Computed values

In2Al3P5 (I-4m2), at 1 GPa; HSE; lattice parameter a 3.972 angstrom; length of lattice vector c 28.12 angstrom; D_calc 3.483 g/cc; ⟨dNN⟩ 2.418 angstrom; distance from phosphorus to the closest atom in its first coordination shell 2.374 angstrom; first-shell P bond distance (max.) 2.520 angstrom
Ga4NP2Sb (P-4m2, tetragonal); GGA-PBEsol; bulk modulus 86 GPa
ScRbO2 (R-3m, rhombohedral); r²SCAN; threshold energy for strong absorption (10 per micrometer) 4.777 eV; R(589 nm) 11.17 %; refractive index at a wavelength of 589 nm 2.004; k at 589 nm 0.000; refractive index at a wavelength of 193 nm 2.096; k at 193 nm 0.551
Pd2In3 (P-3m1, trigonal), +2.4% uniaxial strain along [0001], other dimensions held; DFT-LDA; N(E) within ~0.2 eV of EF 0.313 states/eV per atom
MgCd2SeSTe (Cm); r²SCAN; formation enthalpy -0.91 eV/atom
CaPdCu4 (F-43m, cubic); HISS (remark: without LO-TO splitting); highest-frequency Γ mode without LO–TO splitting 269 cm⁻¹
TaV2MoP4 (Pmm2); PET-OMat-S (machine-learned potential); volume 14.3 Å^3/atom
Pb5SnS5Te (P3m1); HISS (remark: doubtful); calculated band gap 0.68 eV
LiTiRuBi (F-43m); r²SCAN; electron effective mass 0.44 mₑ
ScV2N3 (Immm, orthorhombic), on the lattice of ScTi2N3; r²SCAN; N(E) within ~0.2 eV of EF 0.678 states/eV per atom; Drude ħω_p (rms average over x, y and z) 4.459 eV; orientationally averaged ρλ figure of merit 8.639 10⁻¹⁶ Ω m²
rocksalt scandium phosphide (Fm-3m, cubic); HSE; formation enthalpy -1.71 eV/atom [experiment: formation enthalpy -343 kJ/mol, or -1.78 eV/atom (298 K, Knudsen effusion at 1767-2209 K)]
LiRuF6 (P312); DFT-LDA (remark: doubtful); hole conductivity effective mass (directional harmonic mean) 5.005 mₑ
ordered Cs0.5Na0.5MgSb0.75As0.25 (I4mm, tetragonal); GGA-PBEsol; volume 32.1 Å^3/atom
Pb2CdTeO6 (Fm-3m, cubic); r²SCAN; calculated band gap 2.42 eV
AgIn2Sn (P4mm); GGA-PBEsol; wavenumber of the lowest-lying optical phonon at the Brillouin zone centre (negative if imaginary) 23.55 cm⁻¹
YCd2SbO6 (R3); GGA-PBEsol; volume 13.1 Å^3/atom